Calculated properties

tetragonal Y2BiO2 in I4/mmm, no. 139 / DFT-r2SCAN / modulus of rigidity: 36 GPa / E: 94 GPa
stephanite (Ag5SbS4) / r2SCAN+rVV10 / theoretical density: 6.38 g/cm^3 / ΔE vs. competing phases: 6 meV/atom / cohesive energy: 3.27 eV per atom [lab value: density = 6.2 g/cm³ (stephanite, specific gravity of mineral)]
rhombohedral silver antimony telluride (11-23) in R-3m, no. 166 / DFT-r2SCAN (remark: perhaps lowered by a distortion) / surface energy: 0.27 J m-2
V3O7 in C2/c / an independent-particle absorption spectrum (r2SCAN+U) / photovoltaic efficiency limit for an absorber thickness of 100 nm: 4.9 %
monoclinic Li5MoO5 (001) in C2/m, no. 12 / DFT-r2SCAN / surface energy: 0.77 J m-2
Y3GaSe2 in C2/m / DFT-r2SCAN / E_f: -1.63 eV per atom
In4SbAs3 in P-43m, (210) surface / r2SCAN+rVV10 / surface energy: 0.79 J m-2
monoclinic Zr2(PO4)2(SeO4) in Pc, no. 7 / DFT-HSE06 / computed band gap: 5.49 eV
orthorhombic RbY(TeO3)2 in Pnma, no. 62 / DFT-HSE06 / computed smallest valence-to-conduction band separation at the same k-point: 4.29 eV / computed fundamental gap including spin–orbit effects: 4.28 eV
tetragonal Zn2SnGeAs4 in I-4, no. 82 / Boltzmann equation in r2SCAN / κL anisotropy (max/min) at 300 K from the r²SCAN phonon BTE: 1.04 / lattice contribution to the thermal conductivity along the least conducting axis at 300 K, calculated by solving the BTE with the r²SCAN functional: 15.49 W m-1 K-1 / mean phonon Γ/ω (r2SCAN, 300 K): 0.9 % / Tr(κL)/3 at 300 K from DFT (r2SCAN) and the Boltzmann transport equation: 15.72 W m-1 K-1
rhombohedral PtIrTe3 in R-3m, no. 166 / r2SCAN+D4 / atomic volume: 23.8 Å3/atom
monoclinic fluoranil in P2_1/c, no. 14 / DFT-HSE06 / computed band gap: 2.78 eV
orthorhombic Na3Sr3Cd in Imm2, no. 44 / DFT-r2SCAN / atomic volume: 42.1 Å3/atom
Ga2GeS in I-42d / DFT-HSE06 / computed smallest valence-to-conduction band separation at the same k-point: 1.47 eV / theoretical density: 4.55 g/cm^3 / ΔE vs. competing phases: 20 meV/atom
orthorhombic Sc3TaN4 in Cmmm, no. 65 / DFT-r2SCAN / E_f: -2.00 eV per atom
cubic CdSc2S4 in Fd-3m, no. 227 / DFT-r2SCAN / theoretical density: 3.51 g/cm^3 / ΔE vs. competing phases: -21 meV/atom / cohesive energy: 4.81 eV per atom
KDySe4 in P4/nbm / DFT-HSE06 (remark: 4f levels left out) / computed band gap: 1.22 eV
orthorhombic CaMgAl in Cmcm, no. 63 / DFT-r2SCAN / modulus of rigidity: 33 GPa / E: 78 GPa
Cu2Al2Te3Se in C2 / DFT-HSE06 / HSE06 maximum zone-center phonon frequency without the non-analytical term correction: 345 cm⁻¹ / integrated molar absorption coefficient of the strongest IR line at the HSE06 level: 455 km/mol per formula unit / HSE06 total integrated infrared absorption intensity per unit volume: 8.31 km/mol per Å³ / fraction of the total IR intensity in the strongest line (HSE06): 26 %
2H-molybdenum ditelluride / DFT-HSE06 / computed band gap: 1.12 eV [lab value: band gap = 0.83 eV (2H hexagonal)]
V2P in Pnma / DFT-r2SCAN / modulus of rigidity: 115 GPa / E: 294 GPa
hexagonal SrIr3Ga2 in P6/mmm, no. 191 / DFT-r2SCAN / spectral bandwidth of optical hyperbolicity: 0.00 eV / chroma C*: 10 / CIE 1976 lightness (L*): 84 / a* (+ red, − green): 3 / b* color value (+ yellow, − blue): 10 / smallest principal plasma frequency ħω_p: 3.92 eV
orthorhombic ordered ScIn1.5Al0.5 in Cmmm, no. 65 / DFT-r2SCAN / spectral bandwidth of optical hyperbolicity: 0.00 eV / chroma C*: 1 / CIE 1976 lightness (L*): 80.9 / a* (+ red, − green): 0.00 / b* color value (+ yellow, − blue): 1 / smallest principal plasma frequency ħω_p: 3.72 eV
monoclinic RhTh3Te2 in C2/m, no. 12 / r2SCAN+rVV10 / theoretical density: 9.65 g/cm^3 / ΔE vs. competing phases: 0 meV/atom / cohesive energy: 6.17 eV per atom / DOS(EF): 0.37 per eV per atom
h-yttrium indium oxide (10-10) / r2SCAN+rVV10 / surface energy: 1.41 J m-2
trigonal Ba2TeCl2 in P-3m1, no. 164 / r2SCAN+rVV10 / modulus of rigidity: 15 GPa / E: 39 GPa
orthorhombic Ti5Ir in Cmmm, no. 65 / r2SCAN+D4 / total magnetic moment per atom: 0.00 Bohr magnetons per atom
tetragonal BaPb6Sn2 in P4/mmm, no. 123 / DFT-r2SCAN / atomic volume: 33.2 Å3/atom
orthorhombic Mg3Ir2P2 (011) in Cmcm, no. 63 / DFT-r2SCAN / work function: 3.67 eV
tetragonal Cu2InAlTe4 (110) in I-4, no. 82 / DFT-r2SCAN / surface energy: 0.38 J m-2
double perovskite La2NiTiO6 / r2SCAN+U with the gap of HSE06, with independent particles / film extinction coefficient at 193 nm: 1.04 / film refractive index at 193 nm: 2.52
post-perovskite magnesium metasilicate / DFT-HSE06 / computed band gap: 7.03 eV [lab value: MgSiO3 (enstatite, Pbca): band gap = 8.8 eV (300 K, normal-incidence specular reflectance)]